When CoAs2O6 (P-31m) is calculated with PBEsol+U+V (U and V by linear response), the largest atomic magnetic moment from PBEsol+U+V is 2.68 μ_B.
When KCrVF6 (F-43m) is calculated with r²SCAN+U, the highest magnetic moment on any atom is 2.37 μ_B, the magnetic polarization J is 0.00 T and the energy of the lowest non-ferromagnetic order relative to the ferromagnetic state is -65 meV per magnetic atom.
We ran HSE06 on CsMgCuC4 (I-4m2) and found that its calculated energy band gap is 3.6 eV.
When θ-tantalum nitride is calculated with PBE, the mass per unit volume is 14.82 g/cc, the formation energy ΔEcp relative to the most competing phases is 31 meV per atom, the cohesive energy is 7.84 eV/atom and the Fermi-level density of states is 0.03 per eV per atom. Experimentally, TaN (hexagonal, P-62m) has a cohesive energy of 7.8 eV per atom (atomization enthalpy at 298 K, thermochemical cycle). Experimentally, TaN (phase not stated) has a density of 14.4 g/cm³.
When Cr2O3 (R-3c) is calculated with r²SCAN+rVV10, the mass per unit volume is 5.28 g/cc and the cohesive energy is 5.70 eV/atom. Experimentally, it has a density of 5.22 g/cm³ (eskolaite) and a cohesive energy of 5.54 eV per atom (heats of formation).
When CdNi3O6 (R3) is calculated with PBE, the net spin moment is 0.0 μB per atom.
When K2OsSbO6 (Imma) is calculated with r2SCAN, the mass per unit volume is 5.67 g/cc, the formation energy ΔEcp relative to the most competing phases is 57 meV per atom and the cohesive energy is 4.52 eV/atom.
When NaAgBi2S4 (Imma) is calculated with r2SCAN, the calculated energy band gap is 1.1 eV.
We ran HSE06 on Mg4P2Te (I-4m2) and found that its calculated energy band gap is 2.5 eV.
When YRhSi (P-62m) is calculated with r2SCAN, the atomic volume is 18 Å³/atom.
We ran r2SCAN on NaLi2P (Pmmn) and found that its formation energy is -0.7 eV/atom.
When aluminum selenide (Cc) is calculated with HSEsol, the calculated energy band gap is 2.9 eV. Experiment gives Al2Se3 (defect wurtzite, P63mc) a band gap of 3.1 eV (300 K).
We ran r2SCAN on Ca2PtH4 (I4/mmm) and found that its mass per unit volume is 5.45 g/cc, its formation energy ΔEcp relative to the most competing phases is 2 meV per atom and its cohesive energy is 3.45 eV/atom.
When CuHg2Te2I (Cmc2_1) is calculated with HSE06, the calculated Eg (direct) is 1.00 eV.
When MgV3O4 (C2/m) is calculated with r²SCAN+U, the mass per unit volume is 5.05 g/cc and the formation energy ΔEcp relative to the most competing phases is 12 meV per atom.
When Y4RhC2O (P6_3/mmc) is calculated with r2SCAN, the calculated energy band gap is 0.0 eV.
We ran HSE06 on CsBrF4 (P4/mmm) and found that its calculated Eg (direct) is 5.37 eV, its mass per unit volume is 3.22 g/cc and its formation energy ΔEcp relative to the most competing phases is 18 meV per atom.
When MnSeO3 (Pnma) is calculated with r²SCAN+U, the calculated Eg (direct) is 3.80 eV.
We ran HSE06 on ordered Cs0.5Na0.5H (P6_3/mmc) and found that its calculated energy band gap is 3.5 eV.
When NbNiOs2 (Cmcm) is calculated with r2SCAN, the formation energy is -0.2 eV/atom.
When Ba3SrTi2Re2O12 (I-42d) (transition: Néel) is calculated with r²SCAN linear response, the θCW (linear response) is -818 K.
We ran PBE on copper(II) sulfide (Fd-3m) and found that its calculated energy band gap is 0.0 eV.
When Fe3Be2Ge (P-3m1) is calculated with r2SCAN, the mass per unit volume is 6.64 g/cc, the cohesive energy is 4.20 eV/atom and the Fermi-level density of states is 0.59 per eV per atom.
When CdP2O6 (I4122) is calculated with PBE, the atomic volume is 32 Å³/atom. Measurements on CdP2O6 (C2/c) find a volume of 13.41 Å³/atom (296 K, diffraction).
When Mn2CoZn2 (I4/mmm) is calculated with r2SCAN, the formation energy is -0.2 eV/atom.
When LiBaF3 (P63/mmc) is calculated with r2SCAN, the atomic volume is 13 Å³/atom.
We ran HSE06 on Cs4BeP2 (C2/m) and found that its calculated energy band gap is 2.2 eV.
When Cs2SrSn4 (Cmcm) is calculated with r2SCAN, the mass per unit volume is 3.99 g/cc and the cohesive energy is 2.69 eV/atom.
We ran r²SCAN+U+rVV10 on CsMnBrCl3 (Cmcm) and found that its formation energy is -1.5 eV/atom.
We ran r²SCAN+rVV10 on Cs3Cl2 (R-3m) and found that its mass per unit volume is 2.88 g/cc, its formation energy ΔEcp relative to the most competing phases is 59 meV per atom, its cohesive energy is 2.81 eV/atom and its Fermi-level density of states is 0.22 per eV per atom.
When Hf3ZrN4 (Pm-3m) is calculated with PBE, the net spin moment is 0.0 μB per atom.
We ran r2SCAN on EuBeCl4 (I4_1/amd) and found that its formation energy is -2.2 eV/atom.